Computed values

Fe3NTi (Pm-3m) / DFT-LDA / density of states within about 0.2 eV of the Fermi level 0.940 states/eV per atom / largest spin moment on one atom 0.000 μB
MoSeTe (R3m), +4.5% [1-100]/[11-20] shear strain / GW (G0W0@PBE) / calculated smallest direct gap 1.561 eV
ordered BaZr0.5Ti0.5S3 (P-3m1), -1.2% biaxial strain parallel to (11-20) / PBE0 / calculated smallest direct gap 0.733 eV
C2SiZr (P6_3mc) / GGA-PBE / calculated smallest direct gap 0.743 eV
Mo2Ni9Ti (R3m), under uniaxial strain of +0.5% in the [0001] direction / PET-OMat-S (machine-learned potential) / energy relative to the unstrained cell 0.231 meV/atom / uniaxial stress, positive in tension 1.277 GPa
Ir2Mn5Mo (Amm2) / BLYP (remark: doubtful: it includes the strain energy of another functional's geometry) / formation energy -0.04 eV/atom
ordered Hf0.5Zr0.5N (P4/mmm) / DFT-LDA / density of states within about 0.2 eV of the Fermi level 0.299 states/eV per atom / mean Fermi velocity 10.37 10⁵ m/s
ZnGeCl6, sheet, on the lattice of CdGeCl6 / PBE+SOC / ionization potential 7.61 eV
cubic CoLaO3, at 3 GPa / GGA-PBEsol / volume 10.7 Å³/atom [experimental value: CoLaO3 (Pm-3m) at ambient pressure: volume 11.15 Å³/atom (diffraction)]
HgP2Rb4 (R-3m) / GGA-PBEsol (remark: without LO-TO splitting) / highest zone-center phonon 323 cm-1
WMoSe4, sheet, +2.25% uniaxial strain in its plane, at right angles to a shortest lattice vector / Stillinger-Weber (force field) (remark: without LO-TO splitting) / highest zone-center phonon 391 cm-1
NiO4W (P2/c), -1.5% biaxial strain parallel to (001) / GGA-PBE (remark: doubtful) / hole mass (harmonic mean over directions) 1.615 m_e
GaTe, 2D slab, fixed GaSe cell / PBE0@PBE / calculated smallest direct gap 3.763 eV
rock-salt AgCl (Fm-3m) / r²SCAN+D4 / calculated smallest direct gap 3.627 eV [experimental value: smallest direct gap 5.1 eV (roughly, at an unstated temperature, from the absorption edge)]
simple cubic Sb, initially P21/m / PET-MAD-S 1.6 (machine-learned potential) / shear modulus (Hill average) 25.77 GPa / Young's modulus (Hill average) 66.46 GPa / elastic constant C11 127.5 GPa / elastic constant C12 15.27 GPa / elastic constant C44 14.43 GPa / energy relative to the Pm-3m structure -0.66 meV/atom [experimental value: Sb (R-3m): shear modulus 20.6 GPa, Young's modulus 77.9 GPa (298 K)]
F4InNa (R-3m) / SevenNet-0 (machine-learned potential) (remark: without LO-TO splitting) / highest zone-center phonon 451 cm-1
ordered Ge0.875Sn0.125 (P3m1) / GGA-PBE (remark: doubtful: it includes the strain energy of another functional's geometry) / formation energy 0.05 eV/atom
WMoO6 (P4/nmm), at 10 GPa / HSE06@PBE / calculated smallest direct gap 1.829 eV
Se2Si (P3_121), +1% biaxial strain parallel to (0001) / RPBE / volume 28.9 Å³/atom [experimental value: unstrained Se2Si (Ibam): volume 28.25 Å³/atom (diffraction)]
AuBi2Cu5Sn4 (Cm), -1.5% biaxial strain parallel to (001) / GGA-PBEsol (remark: doubtful) / energy relative to the unstrained cell 4.746 meV/atom
GaMn2O4 (Fd-3m) / PBE+U / largest spin moment on one atom 4.370 μB
ordered Hg0.5Zn0.5S0.5Se0.5 (R3m), under uniaxial strain of -3.6% in the [0001] direction / DFT-LDA / lowest optical phonon at the zone centre (negative if imaginary) -26.96 cm⁻¹
B2 MgSc / GGA-PBE / elastic constant C44 57.79 GPa / Poisson's ratio (Hill average) 0.249
FeH2O2, 2D slab, +0.5% in-plane biaxial strain / r²SCAN / height between the outermost atoms 3.954 Å / shortest distance from Fe to its first shell of neighbours 2.131 Å / longest distance from Fe to its first shell of neighbours 2.131 Å